- TiCoSi (P-62m), -1% uniaxial strain along [1-100]: PBEsol density of states N(E) averaged over approximately EF ± 0.2 eV 0.702 states/eV per atom, energy relative to the unstrained structure 1.010 meV atom⁻¹, uniaxial stress (+ tensile, − compressive) -2.603 GPa
- KMg7 (P-6m2): PBEsol calculated bandgap 0.00 eV
- lithium silver fluoride (LiAgF2) (I-42d, no. 122): PBEsol atomic volume 12.4 Å³/atom
- Si7C3 (R3m, no. 160), under biaxial strain of -0.75% in the (0001) plane: PBE atomic volume 13.3 Å³/atom
- rock salt AlN, under biaxial strain of +1.6% in the (111) plane: r²SCAN energy relative to the unstrained structure 9.568 meV atom⁻¹, mean in-plane stress (negative in compression) 11.57 GPa
- antifluorite Mg2Sn (Fm-3m): r²SCAN Voigt–Reuss–Hill shear modulus 35.41 GPa, E_Hill 84.69 GPa, C11 87.11 GPa, C12 26.10 GPa, C44 39.11 GPa, Poisson's ratio (Voigt–Reuss–Hill average) 0.196; vs expt.: shear modulus = 34.2 GPa (Voigt average from measured stiffnesses), C11 = 82.4 GPa, C12 = 20.8 GPa, C44 = 36.6 GPa
- titanium niobium oxide (TiNbO4) (P-4m2, no. 115), P = 5 GPa: PET-OMat-S (machine-learned potential) atomic volume 10.3 Å³/atom
- magnetite (Fe3O4) (Fd-3m, no. 227): PBE (remark: not the ground state) unit-cell parameter a 8.517 Å, calculated density 4.978 g/cm^3, mean nearest-neighbour distance 1.976 Å; vs expt.: a = 8.37 Å (inverse spinel, X-ray diffraction), density = 5.2 g/cm³ (293 K)
- GeSe, nanosheet, +2% in-plane biaxial strain: HSE06@PBE calculated bandgap 1.44 eV
- silver chromium fluoride (AgCrF3) (I4/mcm, no. 140), antiferromagnetic order between adjacent (101) planes: LDA density of states N(E) averaged over approximately EF ± 0.2 eV 0.318 states/eV per atom, spin polarisation near the Fermi level -66.89 %, highest spin moment of any atom 3.736 μ_B, energy relative to the FM-initialized state 167.1 meV per Cr atom
- Al2O3 (R3m): PBE0@PBE calculated bandgap 6.39 eV; vs expt.: Al2O3 (phase not stated): band gap = 8.7 eV (approximate value)
- ordered ZnS0.5Se0.5 (P3m1, no. 156), under biaxial strain of -1% in the (0001) plane: PBE unit-cell parameter a 3.906 Å, lattice constant c 19.50 Å, calculated density 4.676 g/cm^3, mean nearest-neighbour distance 2.384 Å, shortest Zn nearest-neighbour distance 2.349 Å, longest Zn–X distance (X = first-shell neighbor) 2.480 Å
- Mg3SeTe2 (P-6m2, no. 187): LDA calculated smallest direct gap 0.960 eV
- CdSnPbCl6 (P312): PET-OMat-S (machine-learned potential) atomic volume 29.6 Å³/atom
- tetragonal zircon BiVO4 (I41/amd), at 3 GPa: PBEsol atomic volume 13.9 Å³/atom; vs expt.: BiVO4 (I41/amd) at ambient pressure: volume = 14.63 Å³/atom (diffraction)
- ordered Si0.5Sn0.5 (Cm, no. 8), under biaxial strain of +1% in the (010) plane: PET-OMAD-S (machine-learned potential) atomic volume 27.0 Å³/atom
- MnAu intermetallic (Pm-3m, no. 221), under uniaxial strain of -0.5% in the [001] direction: PET-OMat-S (machine-learned potential) atomic volume 16.6 Å³/atom
- Cd2AsBr (P3m1, no. 156): r2SCAN+rVV10 (remark: without LO-TO splitting) highest phonon wavenumber at q = 0 (without LO–TO splitting) 215 1/cm
- Fe2PdNi9 intermetallic (Cmmm, no. 65): EAM (force field) incompressibility 160 GPa
- calcium vanadium bismuth oxide (Ca5V2BiO10) (P1, no. 1): PBE+U unit-cell parameter a 5.330 Å, lattice parameter b 5.469 Å, lattice constant c 9.307 Å
- TiAl intermetallic (P-6m2, no. 187), under biaxial strain of +2% in the (0001) plane: MEAM (force field) atomic volume 17.2 Å³/atom
- In3AlGa2P6 (P31m), +2% biaxial strain in the (0001) plane, other dimensions held: PBEsol lowest zone-centre optic mode frequency (negative when imaginary) 65.41 1/cm
- lutetium ruthenium boride (LuRuB) (P-62m, no. 189), under biaxial strain of -2% in the (0001) plane: PBEsol atomic volume 13.4 Å³/atom
- tetragonal CsAuBr3 perovskite: PBE0@PBE calculated bandgap 1.68 eV; vs expt.: band gap = 1.6 eV